InGaN₂(010) in Pmc2₁, No. 26, 5.8 Å slab by GGA-PBE → ionization potential 5.01 eV
HgMgTe₂(112̄0) in R3m, No. 160, 6.9 Å slab by HSE06@PBE → ionization potential 5.67 eV
zinc-blende GaP in F-43m, (110) surface, 11.5 Å film by GGA-PBEsol → electron affinity 4.31 eV [expt.: electron affinity 3.45 eV (single crystal, (110) face, cleaved surface, approximate preliminary value, photoemission)]
TaVF(010) in Cm, No. 8, 4.6 Å slab by DFT-LDA → density of states within about 0.2 eV of the Fermi level 0.535 states/eV per atom
Hf2Zr2TiN5 in Immm by LAK (remark: doubtful: it includes the strain energy of another functional's geometry) → formation energy -1.77 eV per atom
B1 lead(II) selenide, Bi atom occupying a Se lattice site (Bi_Se), 1-in-16 replacement by DFT-LDA (remark: doubtful: it includes the strain energy of another functional's geometry) → substitution energy 2.07 eV
Al₃PAs₂(112̄0) in P3m1, No. 156, 6.0 Å slab by PBE0@PBE → calculated smallest direct gap 1.777 eV
InAl₂Sb₃(100) in I4̄m2, No. 119, 11.1 Å slab by r²SCAN → mean distance to the nearest neighbour 2.696 Å, distance between the film's outermost nuclei 9.637 Å, shortest distance between two atoms 2.633 Å
B₂NP(112̄0) in R3m, No. 160, 7.2 Å slab by GGA-PBEsol → ionization potential 5.03 eV
ThCr2Si2-type LaPd₂As₂(100), 6.5 Å slab by r²SCAN (remark: doubtful: it includes the strain energy of another functional's geometry) → surface energy 1.15 J/m²
alpha-scandium(0001), 10.2 Å slab by GGA-PBE → work function 3.60 eV [expt.: Sc (P63/mmc): work function 3.5 eV]
Ti₂NbN₃(110) in I4/mmm, No. 139, 6.4 Å slab by GGA-PBEsol → work function 2.97 eV
Au3PS3 in R3c by GGA-PBEsol → mean electronic relative permittivity 10.51, long-wavelength refractive index (mean over directions) 3.241
Al3As2Sb in P3m1 by GGA-PBEsol → lattice constant a 4.119 Å, lattice constant c 20.38 Å
zincblende indium(III) phosphide(110) in F4̄3m, No. 216, 6.2 Å slab by GGA-PBEsol → ionization potential 5.21 eV [expt.: ionisation energy 5.69 eV (zincblende, (110) face, 300 K, photoemission)]
In₂AlN₃ in P3m1, No. 156, neutral In monovacancy (V_In) (site 2 of 2), 24-site supercell by r²SCAN (remark: doubtful) → largest spin moment on one atom 0.576 μB